Computed values

Crystal	Symmetry	Case	Method	Remark	Result	experiment
orthorhombic lead ruthenium tantalum oxide (Pb$_2$RuTaO$_6$)	Pmm2	-	PBEsol	-	density of states within about 0.2 eV of the Fermi energy 0.378 states/eV per atom; near-E$_F$ spin polarization -22.17 %; max. atomic spin moment m$_s$ 0.448 μB	-
tetragonal barium lead titanium oxide (BaPbTi$_2$O$_6$)	P4/mmm	-	r²SCAN+rVV10	doubtful	m$_e$* 0.68 m0	-
tetragonal LaBi$_2$O$_4$Cl	P4/mmm	applied [110]–[001] shear of +0.75%	r²SCAN	-	theoretical E$_g$^dir 2.090 eV	unstrained LaBi2O4Cl (P21/c): band gap 2.79 eV (powder, optical absorption edge)
monoclinic NbW$_3$Ge$_2$Si$_6$	Cm	-	PET-MAD-S 1.6 (machine-learned potential)	-	lowest optical phonon frequency at Γ (imaginary shown as negative) 111.1 cm-1	-